DFT results

GGA-PBEsol predicts that CaAuGa (Pnma) has a volume of 21 Å3/atom. Measurements on it find a volume of 21.31 Å³/atom (diffraction).